Simulation summary

Compound & Space group & Case & Functional & Remark & Enthalpy of formation [eV atom⁻¹] & observed \\
\hline
γ-molybdenum monocarbide & - & - & rSCAN & doubtful: it includes the strain energy of another functional's geometry & -0.2 & formation enthalpy -8.4 kJ/mol (simple hexagonal, 298 K) \\
Sb2SeTe2 & R3m & - & r²SCAN+D4 & doubtful: it includes the strain energy of another functional's geometry & -0.2 & - \\
WTaC$_{2}$ & P$\bar{6}$ & - & DFT-PBEsol & - & 0.0 & - \\
ZrTi$_{3}$N$_{4}$ & C2/m & - & DFT (LDA) & doubtful: it includes the strain energy of another functional's geometry & -2.2 & - \\
Cd3S2Se & C2/m & - & DFT-PBEsol & - & -0.5 & - \\
galena (PbS) & Fm-3m & - & DFT (LDA) & - & -0.6 & formation enthalpy -100.4 kJ/mol (298 K) \\
arsenic triselenide & C2/m & - & DFT-PBE & doubtful: it includes the strain energy of another functional's geometry & -0.1 & As2Se3 (P21/c): formation enthalpy -85.9 kJ/mol, or -0.178 eV per atom (at 298 K, by fluorine combustion calorimetry) \\
Hg$_{2}$STe & R3m & - & DFT (LDA) & doubtful: it includes the strain energy of another functional's geometry & -0.2 & - \\
Hf$_{2}$ZrTiWN$_{5}$ & Imm2 & - & DFT (r2SCAN) & - & -1.6 & - \\
KScHf$_{2}$O$_{6}$ & Pmm2 & - & SevenNet-0 (machine-learned potential) & - & -3.2 & - \\
LiTa2S4 & P-3m1 & sheet, 1 layer & DFT (LDA) & doubtful: it includes the strain energy of another functional's geometry & -1.4 & - \\
SrCa$_{4}$La$_{3}$ & Im$\bar{3}$m & - & DFT (r2SCAN) & - & 0.1 & - \\
YAg3AuIn & R3m & - & PET-OMat-S (machine-learned potential) & - & -0.3 & - \\
Al$_{4}$As$_{3}$Sb & Cm & - & LAK & doubtful: it includes the strain energy of another functional's geometry & -0.5 & - \\
InGaO$_{2}$ & P3m1 & - & MACE-MPA-0 (machine-learned potential) & doubtful: it includes the strain energy of another functional's geometry & -1.4 & - \\
SnGeO$_{4}$ & Pmmm & - & DFT (LDA) & doubtful: it includes the strain energy of another functional's geometry & -2.0 & - \\